Calculated properties

1. Sc2Ge2S5, sheet: HSE06 computed largest E$_{g}$ near the Fermi energy 1.524 eV, computed electronic gap between occupied and empty levels 1.524 eV
2. δ′-niobium nitride(10$\bar{1}$0) (P6$_{3}$/mmc, hexagonal), 7.7 Å film: PBEsol workfunction 3.65 eV [measured: NbN (phase not stated): work function = 3.92 eV]
3. 3R-tantalum disulfide, nanosheet, 1 layer: LDA workfunction 6.17 eV [measured: TaS2 (P63/mmc): work function = 5.6 eV]
4. Si$_{4}$TiZr (P2/c, monoclinic), neutral Zr$_\text{Ti}$ center, 36-atom cell: PBEsol mean outward NN displacement Δr around the defect 0.052 Å, largest displacement magnitude among host-lattice atoms 0.076 Å
5. Se$_{8}$Ta$_{3}$V (C2/m, monoclinic): r²SCAN (remark: doubtful: it includes the strain energy of another functional's geometry) formation energy from the elements -0.86 eV/atom
6. N$_{2}$TiW (Cm, monoclinic), neutral W$_\text{Ti}$ center (site 2 of 2), 24-atom cell: vdW-DF-C09 density of states within about 0.4 eV of the Fermi energy 0.205 states/eV per atom
7. Ti2CuAl (Pmmm), neutral Ti-on-Cu antisite, 32-atom cell, from the pure elements: PET-MAD-S 1.6 (machine-learned potential) defect formation energy 0.63 eV
8. Ti3Al (P63/mmc), Fe substituting for Al, 1 in 6: LDA (remark: doubtful: the moment doesn't fit the electron count, so bands are partly filled on this k-mesh) net magnetic moment of the simulation cell (spin only) 2.706 μB, maximum atom-resolved spin moment 1.863 μB